DFT results

1. InCr4 (I4/m): DFT-HSE06 calculated band gap 0.0 eV
2. Cd3Zn2Se3STe (Cm), +2% uniaxial strain along [010]: DFT-HSE06 lowest optical phonon at the zone centre (negative if imaginary) 36.78 cm⁻¹
3. ScTiAu2 (P4/mmm): PET-OMat-S (machine-learned potential) (remark: without LO-TO splitting) highest zone-center phonon 227 cm⁻¹
4. Pt4CoFeTa2 (Cmmm), fixed Ta2FeCoNi4 cell: DFT-PBEsol lowest optical phonon at the zone centre (negative if imaginary) 93.64 cm⁻¹
5. ScSbSe (P4/nmm): DFT-r2SCAN volume 24 Å³ per atom
6. ZnTe (P63mc), at 1 GPa: Stillinger-Weber (force field) (remark: without LO-TO splitting) highest zone-center phonon 284 cm⁻¹; vs experiment: ZnTe (zinc blende, F-43m) at ambient pressure: highest zone-centre phonon 177 cm⁻¹ (single crystal, 300 K, off-resonance Raman)
7. Ru2CuAl6 (P-3m1): DFT-HSE06 calculated band gap 0.0 eV
8. RhNaKRbH6 (P3m1): MS1 formation energy -0.4 eV per atom
9. GaHg2AgTe4 (I-42m): DFT (LDA) elastic constant C44 23.68 GPa, highest zone-centre vibration of the computed cell 197.1 cm⁻¹, Poisson's ratio (Hill average) 0.348, longitudinal speed of sound in a polycrystal 3.177 km/s, transverse speed of sound in a polycrystal 1.533 km/s, elastic Debye temperature 162.3 K
10. TiMoSiGe3 (C2): PET-OMAD-S (machine-learned potential) shear modulus (Hill average) 98.91 GPa, Young's modulus (Hill average) 242.5 GPa, Poisson's ratio (Hill average) 0.226, longitudinal speed of sound in a polycrystal 6.174 km/s, transverse speed of sound in a polycrystal 3.674 km/s, elastic Debye temperature 494.1 K
11. KCuH2 (C2/m): DFT-r2SCAN (remark: without LO-TO splitting) highest zone-center phonon 1390 cm⁻¹
12. Mo2WSe2Te4 (P-6m2), (0001) biaxial strain, ε_∥ = -4.5%, ε_⊥ = 0: DD-PBE0 calculated smallest direct gap 1.178 eV